Ca2VN3 (calcium vanadium nitride) (space group No. 15)
functional: PBE
calculated smallest direct gap: 1.847 eV

rutile titanium dioxide, (110) slab, 12.9 Å thin film
functional: RPBE
calculated smallest direct gap: 2.199 eV
observed: bulk TiO2 (rutile, P42/mnm): smallest direct gap 3.2 eV

cubic Ag2O (space group Pn-3m)
functional: LDA
remark: doubtful: the gap is so narrow that the bands may be crossed or inverted
calculated smallest direct gap: 0.022 eV
observed: band gap 1.2 eV (approximate value)

GeLi4S6Si (space group No. 8)
functional: PBE+D3
calculated smallest direct gap: 2.394 eV

InGaAsP (space group P3m1), (11-20) surface, 8.3 Å film
functional: PBE0@PBE
calculated smallest direct gap: 2.617 eV

Ge5S4Se4Sn3 (space group No. 6)
functional: PBE0@PBE
calculated smallest direct gap: 2.006 eV

ReSSe (space group No. 2), nanosheet, 2L
functional: HSE06@PBE
calculated smallest direct gap: 1.865 eV
observed: bulk ReSSe (alloy, P-1): optical gap 1.39 eV (exciton peak in optical absorption)

ordered Hf0.5Zr0.5O2 (space group No. 7), (010) slab, 5.2 Å thin film
functional: PBEsol
calculated smallest direct gap: 3.875 eV

HgSSeZn (space group No. 160)
functional: HSE06
calculated smallest direct gap: 1.254 eV

AlAsInP (space group No. 156), (11-20) slab, 6.2 Å thin film
functional: HSE06@PBE
calculated smallest direct gap: 1.884 eV

gallium arsenide
functional: PBE+D3(BJ)
calculated smallest direct gap: 0.315 eV
observed: band gap 1.42 eV (zincblende, 300 K, spectroscopic ellipsometry)

Y2Si3N4O3 (space group P-421m), (100) surface, 11.4 Å film
functional: PBE0@PBE
calculated smallest direct gap: 3.647 eV

CsLiCrO4 (space group F-43m), (110) surface, 8.7 Å film
functional: PBE0
remark: doubtful
calculated smallest direct gap: 4.255 eV

thortveitite-type cadmium pyroarsenate
functional: PBE+D3
calculated smallest direct gap: 2.014 eV

BInNP (space group No. 160)
functional: HSE06
calculated smallest direct gap: 0.828 eV

rutile germanium dioxide, (100) slab, 17.7 Å thin film
functional: HSE06@PBE
calculated smallest direct gap: 3.647 eV
observed: bulk GeO2 (rutile, P42/mnm): band gap 4.68 eV (10 K, optical absorption)

GeTe4Zr (space group No. 36), (110) slab, 11.5 Å thin film
functional: HSE06@PBE
calculated smallest direct gap: 1.016 eV

CdHgSTe (space group No. 156), (11-20) slab, 6.6 Å thin film
functional: HSE06
calculated smallest direct gap: 2.152 eV

InGaAl2N4 (indium gallium aluminum nitride) (space group No. 82), (100) slab, 4.6 Å thin film
functional: PBE
calculated smallest direct gap: 0.553 eV

fluorite strontium fluoride, (110) slab, 10.0 Å thin film
functional: HSE06@PBE
calculated smallest direct gap: 7.479 eV

In2GaAlN4 (indium gallium aluminum nitride) (space group No. 156), (11-20) slab, 5.1 Å thin film
functional: HSE06@PBE
calculated smallest direct gap: 1.545 eV

ordered Mg0.75Zn0.25O (space group No. 12)
functional: PBEsol
calculated smallest direct gap: 3.667 eV

NaBiS2 (space group Fdd2), (010) surface, 11.6 Å film
functional: HSE06@PBE
calculated smallest direct gap: 1.358 eV
observed: NaBiS2 (alloy, Fm-3m): band gap 1.4 eV (nanostructure, optical absorption)

B1 silver chloride, (110) slab, 9.6 Å thin film
functional: PBE+D3
calculated smallest direct gap: 0.994 eV
observed: bulk AgCl (Fm-3m): smallest direct gap 5.15 eV

SnPtS4 (space group C2/m)
functional: HSE06
calculated smallest direct gap: 2.057 eV

MgPb3I8 (magnesium lead iodide) (space group No. 10), nanosheet, 2L
functional: revPBE+D3(BJ)
calculated smallest direct gap: 2.715 eV

zinc metastannate (space group No. 12), (100) slab, 6.3 Å thin film
functional: HSE06@PBE
calculated smallest direct gap: 2.221 eV
observed: bulk ZnSnO3 (R-3): band gap 3.7 eV (powder, optical absorption)

CaCdCl4 (calcium cadmium chloride) (space group No. 12)
functional: HSE06@PBE
calculated smallest direct gap: 5.136 eV

KBiS2 (space group R-3m), (11-20) surface, 6.1 Å film
functional: PBE0@PBE
calculated smallest direct gap: 2.041 eV
observed: bulk KBiS2 (alloy, Fm-3m): band gap 1.23 eV (diffuse reflectance)

hexagonal zinc sulfide
functional: HSE06
calculated smallest direct gap: 3.550 eV
observed: band gap 3.91 eV (2H, 2 K, gap at Gamma)

KTlCl2 (space group P-3m1), (10-10) surface, 3.7 Å film
functional: LDA
calculated smallest direct gap: 3.276 eV

MoSTe (space group No. 186)
functional: HSE06@PBE
calculated smallest direct gap: 1.841 eV